Calculations on SrPdF6 [R-3, #148] with DD-r2SCANH yield a calculated widest band gap in the vicinity of the Fermi level of 7.622 eV and a calculated energy gap between occupied and unoccupied states of 7.622 eV.
With DFT-r2SCAN, we obtain for RuSn2 [I4/mcm, #140] a lattice constant a of 6.381 Å, a c of 5.767 Å, a ρ_calc of 9.575 g/cc, a nearest-neighbor distance averaged over all atoms of 2.789 Å and a Sn–neighbour distance averaged over the 15 closest atoms of 3.227 Å. Experimentally, it has a = 6.389, c = 5.693 Å (diffraction).